Computed values

* Br1 H1 Pb1 Se1 (No. 12), H_i[0] defect, 24-atom cell: r2SCAN total magnetic moment per cell 1 μB, highest spin moment of any atom 0.332 μB
* In2GaP2Sb (Cm), (010) surface, 4.2 Å film: r2SCAN surface energy γ 0.5 J m-2
* In1 La1 Zn1 (No. 186), Ag_Zn defect, 1 in 8: PBEsol D(E) averaged from about 0.4 eV below to about 0.4 eV above EF 0.600 states/eV per atom
* C1 Ga1 Mn1 Ti1 (No. 186): PBEsol C13 77.41 GPa, C33 255.1 GPa, C44 126.7 GPa, highest spin moment of any atom 0.800 μB, polycrystalline Poisson's ratio ν (Hill average) 0.209, polycrystalline longitudinal sound velocity 6.549 km s⁻¹
* Ba4Zn3Ge (Pmm2), neutral Zn vacancy (site 1 of 3), 32-atom cell: r2SCAN mean outward NN displacement Δr around the defect 0.177 Å, maximum change in position of a host atom 0.270 Å
* Sn5Ge5Si2 (P3m1): HSE06 calculated HOMO-LUMO energy gap ΔEHL 0.124 eV
* Al4 As5 Ga3 P2 (No. 119), V_Ga[0] defect (next to 2 As and 2 P), 28-atom cell: PBEsol mean outward NN displacement Δr around the defect -0.186 Å, maximum change in position of a host atom 0.283 Å
* α-NiMoO4 (C2/m), Ir substituting for Mo (site 2 of 2), 1 in 4: DD-PBE0 calculated max. energy gap near EF 1.212 eV, calculated HOMO-LUMO energy gap ΔEHL 1.212 eV, total magnetic moment per cell 9 μB, highest spin moment of any atom 1.666 μB [expt.: undoped NiMoO4 (monoclinic alpha-NiMoO4, C2/m): band gap 2.35 eV (powder, UV-Vis absorption)]
* Hf1 Mg3 Sc4(110) slab (No. 123), 9.1 Å film: PBEsol surface energy γ 1.2 J m-2
* V2ZrCrN4 (Pmmm): r2SCAN D(E) averaged from about 0.4 eV below to about 0.4 eV above EF 0.487 states/eV per atom, spin polarization near EF 57.93 %, arithmetic mean of the Voigt and Reuss shear moduli 163.6 GPa, VRH-averaged elastic modulus E 397.3 GPa, highest spin moment of any atom 2.544 μB, polycrystalline Poisson's ratio ν (Hill average) 0.215
* MgPtIn (F-43m): HSE06 average volume per atom 21 Å3/atom
* Au1 S2 Sc1 Se1 Sn1(010) slab (No. 63), 14.0 Å film: PBEsol surface energy γ 0.3 J m-2